Crystal & Space group & Functional & Volume [Å3/atom] & measured \\
\hline
CaLaIn4 & F-43m & DFT (r2SCAN) & 27.1 & - \\
tetragonal Sr$_2$Pt$_4$Ga$_3$Bi & No. 115 & DFT (r2SCAN) & 21.1 & - \\
orthorhombic KNaSrCl$_4$ & No. 74 & r2SCAN+rVV10 & 29.3 & - \\
tetragonal Hf$_2$TiInB & No. 123 & DFT (r2SCAN) & 18.3 & - \\
cubic Ca$_3$Cu$_4$Al$_4$ & No. 217 & DFT (r2SCAN) & 19.9 & - \\
rhombohedral Ba$_6$Ca$_7$ & No. 166 & DFT (r2SCAN) & 55.8 & - \\
tetragonal Ba$_7$Pt$_2$Au$_2$In & No. 139 & DFT (r2SCAN) & 42.4 & - \\
tetragonal K$_3$GeF$_7$ & No. 127 & DFT (r2SCAN) & 15.3 & - \\
monoclinic CuMgCl$_3$ & No. 11 & r2SCAN+rVV10 & 20.8 & - \\
TiS & Pnma & DFT (r2SCAN) & 15.2 & TiS (R-3m): volume 14.86 Å³/atom (diffraction) \\
monoclinic NaIn$_2$PaBr$_8$ & No. 10 & r2SCAN+rVV10 & 36.1 & - \\
rhombohedral Rb$_2$PdTe$_3$O$_{12}$ & No. 166 & DFT (r2SCAN) & 14.3 & - \\
YIrPtGe2 & P4/nmm & DFT (r2SCAN) & 18.1 & - \\
AuRh2Te4 & C2/m & DFT (r2SCAN) & 24.3 & - \\
tetragonal KLiZn$_2$O$_3$ & No. 136 & DFT (r2SCAN) & 12.4 & - \\
orthorhombic Hf$_2$Au$_2$Al & No. 65 & DFT (r2SCAN) & 18.6 & - \\